DFT results

Calculations on CuAl2-type FeGe2 with vdW-DF3-opt2 yield a spin moment of iron of 1.35 μ_B. Experiment gives it an ordered moment of 1.2 μB (tetragonal Al2Cu type, for Fe).
Calculations on rock-salt MnO [Fm-3m] with PBEsol+U, on the crystal relaxed again in that, with a U of 3.9 eV on Mn yield a maximum phonon frequency at Γ with the non-analytical term correction of 513 cm-1 and a longitudinal optical phonon frequency at the Γ point of 513 cm-1. Experimentally, it has a zone-centre LO phonon of 552 cm⁻¹ (infrared reflectivity oscillator fit).